First-principles data

SrHgIn2Ge (I4mm) was studied in BEEF-vdW (remark: without LO-TO splitting), where its top optical phonon equals 160 cm⁻¹.
Experimentally, unstrained P (orthorhombic A17 black phosphorus, Cmce) has a highest zone-centre phonon of 467 cm⁻¹ (Raman). black P (Cmce) (+4.5% shear strain between [100] and [001]) was studied in DFT-LDA (remark: without LO-TO splitting), where its top optical phonon equals 470 cm⁻¹.
Sc2Zn3Al (#8) was studied in GGA-PBEsol (remark: without LO-TO splitting), where its top optical phonon equals 331 cm⁻¹.
Within GGA-PBEsol, double perovskite strontium aluminum niobate (remark: without LO-TO splitting) is found to have a top optical phonon of 842 cm⁻¹.
Within MACE-MPA-0 (machine-learned potential), AgNi2VS4 (#111) (ε_[110] = +2.4%, uniaxial) (remark: without LO-TO splitting) is found to have a top optical phonon of 369 cm⁻¹.
Within HSE, InGe2 (#12) (remark: doubtful; without LO-TO splitting) is found to have a top optical phonon of 126 cm⁻¹.
CaGaIn5 (#123) was studied in GGA-PBEsol (remark: without LO-TO splitting), where its top optical phonon equals 177 cm⁻¹.
Cd4HgS5 (#119) was studied in r²SCAN (remark: without LO-TO splitting), where its top optical phonon equals 289 cm⁻¹.